DFT results

Re₂Ni₂Ir (Cmcm) / r2SCAN / volume 12.9 Å³/atom
RbCuFeF7 (Amm2) / r2SCAN+U / volume 13.9 Å³/atom
GaAsO4 (C2221) / r2SCAN / volume 14.8 Å³/atom; vs experiment: GaAsO4 (P3121): volume 13.61 Å³/atom (173 K, diffraction)
RbCuS (Pnma) / PBE / volume 34.2 Å³/atom
CsSnBSe₃ (P1̄) / r2SCAN / volume 34.0 Å³/atom
Ta2SiTe2 (R3m) / r2SCAN / volume 24.9 Å³/atom
Ta₂Ir (I4/mcm) / PBE / volume 17.6 Å³/atom
ZrNi₄P₂ (P4₂/mnm) / r2SCAN / volume 12.0 Å³/atom
RuPSe (P21/c) / r2SCAN / volume 16.4 Å³/atom
Sc₃ReC₄ (Immm) / r2SCAN / volume 11.6 Å³/atom
Sc₆Tl₂B (P3̄m1) / r2SCAN / volume 21.6 Å³/atom
V₃AsSe₃ (P6₃/m) / r2SCAN / volume 20.5 Å³/atom
AgAuBr₂Cl₂ (C2/c) / vdW-DF3-opt2 / volume 25.7 Å³/atom
SClF₃ (P4̄3m) / r2SCAN+D4 / volume 21.7 Å³/atom
In₂ZrBr₆ (Fm3̄m) / optB86b-vdW / volume 31.6 Å³/atom
K₂TlFe₃O₆ (P1) / r2SCAN / volume 17.5 Å³/atom
BaHgIn (P6₃/mmc) / r2SCAN / volume 32.9 Å³/atom
LaNiIrAs₂ (P4/nmm) / r2SCAN / volume 18.1 Å³/atom
Ta₃Co₂PtSn₃ (Imm2) / r2SCAN / volume 18.3 Å³/atom
CaSi₃ (I4/mmm) / r2SCAN / volume 18.5 Å³/atom
Hg₂PtBr₆ (P1̄) / r2SCAN+rVV10 / volume 28.4 Å³/atom
Os2Ir4Be4Si5 (Fmmm) / r2SCAN / volume 12.0 Å³/atom
Li₃Sc₅Pt₄Si₄ (P4̄3m) / r2SCAN / volume 15.3 Å³/atom
ThTc₂O₆ (R32) / r2SCAN / volume 12.9 Å³/atom
MgP₄ (P4₁2₁2) / LAK / volume 20.0 Å³/atom; vs experiment: MgP4 (P21/c): volume 19.46 Å³/atom (diffraction)
Na₂GeBr₄ (Cmmm) / r2SCAN+rVV10 / volume 28.4 Å³/atom
(POCl3)(PO2Cl3) (P1) / r2SCAN+D4 / volume 24.4 Å³/atom
V₂SiB₂ (P6₃/mmc), ISPIN = 1 / r2SCAN / volume 10.3 Å³/atom
Li12Si2B3 (P6/mmm) / PBE / volume 14.0 Å³/atom
K₃SbO₄ (Pmn2₁) / r2SCAN / volume 21.9 Å³/atom
Ba₂Mn₃ZnAs₄ (C222) / r2SCAN / volume 23.4 Å³/atom
BaMg(CO₃)₂ (P6₃/m) / r2SCAN / volume 12.3 Å³/atom; vs experiment: BaMg(CO3)2 (R32): volume 12.19 Å³/atom (diffraction)